Calculated properties

According to PET-OMat-S (machine-learned potential), Cu2Co2N [P4/mmm] has a volume of 10.9 Å³/atom. According to EAM (force field), trigonal Ag3 Al7 Co4 [P3m1, #156] (remark: doubtful: it relaxed to a cell whose proportions differ from the given one's by over 8%) has a volume of 15.1 Å³/atom. At the LDA level, BAlNSb [R3m] (at 4 GPa) shows a volume of 12.9 Å³/atom. At the PET-OMAD-S (machine-learned potential) level, B2 NiTi shows a volume of 13.1 Å³/atom. When NiTi (P21/m) is measured, the volume is 13.68 Å³/atom (diffraction). At the PBEsol level, NaCl-type SnSe shows a volume of 26.2 Å³/atom. Measurements on it find a volume of 27.27 Å³/atom (diffraction). According to MACE-MPA-0 (machine-learned potential), bcc Sb has a volume of 26.8 Å³/atom. Measurements on Sb (R-3m) find a volume of 30.14 Å³/atom (diffraction). According to PBEsol, Ge4Si [Imma] has a volume of 22.3 Å³/atom. At the SevenNet-l3i5 (machine-learned potential) level, tetragonal ordered Ga0.5Al0.5P [P-4m2, #115] (-0.5% biaxial strain in the (001) plane) shows a volume of 20.7 Å³/atom. At the LDA level, tetragonal Cu2 Li1 P2 [I4/mmm, #139] (+1.2% uniaxial strain along [001]) shows a volume of 13.6 Å³/atom. In the lab, unstrained Cu2 Li1 P2 (I4/mmm) shows a volume of 14.43 Å³/atom (diffraction). At the PET-MAD-S 1.6 (machine-learned potential) level, Mg2Sn2STe3 [Pmmm] shows a volume of 27.5 Å³/atom. At the EAM (force field) level, orthorhombic Al4 Cu1 Pt1 [Cmmm, #65] (at 12 GPa) shows a volume of 15.4 Å³/atom. At the PBE+D3(BJ) level, hexagonal Mo1 S2 Se2 W1 [P-6m2, #187] (-4.5% biaxial strain in the (0001) plane) shows a volume of 17.2 Å³/atom. According to r2SCAN+rVV10, tausonite (SrTiO3) (-1% uniaxial strain along [110]) has a volume of 11.8 Å³/atom. In the lab, unstrained SrTiO3 (Pm-3m) shows a volume of 11.85 Å³/atom (diffraction). According to PBE, tetragonal Ga8 Lu2 Ni1 [P4/mmm, #123] has a volume of 17.8 Å³/atom. At the r2SCAN level, tetragonal SiS2 [I-42d, #122] shows a volume of 22.3 Å³/atom. When it is measured, the volume is 21.34 Å³/atom (diffraction). At the PBEsol level, monoclinic H1 Na1 S1 [P21/m, #11] shows a volume of 16.5 Å³/atom.